| crystal | symmetry | system | functional | remark | calculated bandgap [eV] | expt. |
|---|---|---|---|---|---|---|
| CdH2O2 | P-3m1 | sheet, 1 layer | HSE06@PBE | - | 3.89 | CdH2O2 (P-3m1): band gap = 4.45 eV (nanostructure, 40 nm, optical absorption) |
| ZrLiSiAs | P4/nmm | (100) surface, 5.4 Å film | DFT-PBEsol | - | 0.00 | - |
| CsRbTl2Bi4O8 | C2 | - | DFT (LDA) | doubtful: it relaxed to a cell whose proportions differ from the given one's by over 8% | 1.41 | - |
| GeO4Sn | P-42_1m | - | hybrid DFT (HSE06) | - | 2.84 | - |
| Al4Bi3Ni8Sb | Cm | - | DFT (r2SCAN) | - | 0.00 | - |
| AsNaSr | P-62m | - | GLLB-SC | - | 2.50 | - |
| wurtzite CdSe | P63mc | (11-20) surface, 8.6 Å film | GLLB-SC | - | 2.91 | bulk CdSe (P63mc): band gap = 1.74 eV (300 K) |
| PbSe | Cmcm | - | rev-vdW-DF2 | - | 0.74 | PbSe (NaCl type, Fm-3m): band gap = 0.26 eV (at L) |
| K2TaNbO6 | P4mm | - | HSE06@PBE | - | 3.66 | KTa0.5Nb0.5O3 (alloy): band gap = 3.6 eV |
| In3Al2GaS2Se4 | Cm | - | PBE0@PBE | - | 2.36 | - |
| Cd2MgS3(11-20) slab | P3m1 | film thickness 6.1 Å | DFT-PBEsol | - | 2.15 | - |
| AgIn3Na2S6 | C2/m | - | B3LYP | - | 2.16 | - |
| CdS2SeZn2(100) slab | Imm2 | film thickness 7.9 Å | HSE06@PBE | - | 2.90 | - |
| Bi3SbTe6 | Pm | - | PBEsol+D3(BJ) | doubtful: the gap is so narrow that the bands may be crossed or inverted | 0.11 | - |
| corundum-type In2O3 | R-3c | (0001) surface, 7.4 Å film | DFT-PBE | - | 1.54 | bulk In2O3 (corundum (α), R-3c): optical gap = 3.7 eV |
| OsS2(100) slab | Pnnm | film thickness 4.5 Å | DFT-PBE | - | 0.00 | bulk OsS2 (Pa-3): optical gap = 2.0 eV (298 K) |